DFT results

GdNiO2 (#123), under 8 GPa
functional: r²SCAN
average DOS within approximately ±0.2 eV of the Fermi level: 0.121 states/eV per atom
spin polarization near EF: 68.50 %
highest spin moment of any atom: 6.765 μB

TaNbRuCo3 (#160)
functional: r²SCAN
average DOS within approximately ±0.2 eV of the Fermi level: 0.941 states/eV per atom
spin polarization near EF: -0.27 %
highest spin moment of any atom: 1.506 μB

VAu7 (#139), constrained to the VPd7 lattice
functional: OFR2
average DOS within approximately ±0.2 eV of the Fermi level: 0.412 states/eV per atom
spin polarization near EF: 32.40 %
highest spin moment of any atom: 1.944 μB

PtNi7 (#187)
functional: r²SCAN
average DOS within approximately ±0.2 eV of the Fermi level: 1.417 states/eV per atom
spin polarization near EF: -78.94 %
highest spin moment of any atom: 0.816 μB
orbital moment m_orb of the most strongly magnetic element: 0.048 μB

trinickel silicide (#225)
functional: WC
average DOS within approximately ±0.2 eV of the Fermi level: 0.665 states/eV per atom
average band velocity magnitude at EF: 4.530 10⁵ m/s

Mo5Pd (#123), constrained to the Ta5Pd lattice
functional: revTPSS
average DOS within approximately ±0.2 eV of the Fermi level: 1.205 states/eV per atom

La2Bi2In2O (#139)
functional: HSE
average DOS within approximately ±0.2 eV of the Fermi level: 0.472 states/eV per atom

Mn2FePtNi2 (#156)
functional: LDA+SOC
average DOS within approximately ±0.2 eV of the Fermi level: 1.276 states/eV per atom
highest spin moment of any atom: 3.258 μB
max. abs. orbital moment on a single atom: 0.068 μB

Cu3InSn3Bi (#25), under 4.5 GPa
functional: SCAN+rVV10
average DOS within approximately ±0.2 eV of the Fermi level: 0.321 states/eV per atom

Zr3Ir2PdGaAl2 (Amm2), on the lattice of Ti3Ir2PdGaAl2
functional: GGA-PBEsol
average DOS within approximately ±0.2 eV of the Fermi level: 0.442 states/eV per atom

zinc-blende manganese telluride, (111) in-plane biaxial strain of -1.5%
functional: LDA
average DOS within approximately ±0.2 eV of the Fermi level: 0.892 states/eV per atom
average band velocity magnitude at EF: 2.971 10⁵ m/s
spin polarization near EF: -38.99 %
highest spin moment of any atom: 3.904 μB
Ku: 0.580 MJ/m³
orbital moment m_orb of the most strongly magnetic element: 0.053 μB
expt.: MnTe (P63/mmc): ordered moment = 4.62 μB (for Mn, at 2 K, by neutron diffraction, on a single crystal)

MnNi5Ga4 (#123), under 5 GPa
functional: LAK
average DOS within approximately ±0.2 eV of the Fermi level: 0.478 states/eV per atom
spin polarization near EF: -21.97 %
highest spin moment of any atom: 3.844 μB